Calculated properties

We ran WC on HfTiNi2Sn2 [Pmn21] and found that its calculated lowest direct band-gap energy E_dir is 0.441 eV.
When Zr substituting for Ta in TiTaAl2 [Cmmm] (1 in 9) is calculated with PBEsol, the mean density of states in a window of roughly ±0.4 eV centred on E_F is 0.640 states/eV per atom.
When an isolated sheet of 2H-cadmium iodide (4-layer) is calculated with HSEsol, the calculated E_g is 3.22 eV. Experiment gives CdI2 (P-3m1) a band gap of 3.48 eV (an indirect gap, at 77 K, by optical absorption, on a single crystal).
We ran PBE on the (11-20) surface of Mg2SSe [P3m1] (10.4 Å film) and found that its E_surf is 0.45 J m-2.